1. Ta8Ge3C [P422]: GGA-PBEsol computed band gap 0.00 eV
2. Sn4PbSeTe4 [R3m]: GGA-PBEsol (remark: doubtful: differences from other cells or methods may come from unequal k-meshes, smearings or other settings) lowest optical phonon at the zone centre (negative if imaginary) 33.42 cm⁻¹
3. ordered ZnS0.5Se0.5 [P3m1], under uniaxial strain of +2.25% in the [0001] direction: PBE0 computed band gap 3.17 eV
4. sodium metaaluminate [I-42d]: r²SCAN (remark: without LO-TO splitting) top optical phonon 812 cm⁻¹
5. Mg2BN2Cl [C2/c], fixed Mg2BN2Br cell: HSE06+BSE refractive index at 589 nm with excitons 2.006
6. Mg2Hg2SeTe3 [P-4m2]: GGA-PBEsol hole mass (harmonic mean over directions) 0.172 m_e, shear modulus (Hill average) 12.35 GPa, Young's modulus (Hill average) 33.65 GPa, elastic constant C11 63.09 GPa, elastic constant C12 24.17 GPa
7. Nb4W5 [P-3m1]: r²SCAN density 14.25 g/cm³, mean distance to the nearest neighbour 2.745 Å, lattice constant a 4.554 Å, lattice constant c 8.372 Å, mean distance from the Nb site to its 14 nearest neighbours 2.976 Å
8. kesterite-type CZTSe: HSE volume 23.4 Å³ per atom [observed: Cu2ZnSnSe4 (I-42m): volume 22.93 Å³/atom (diffraction)]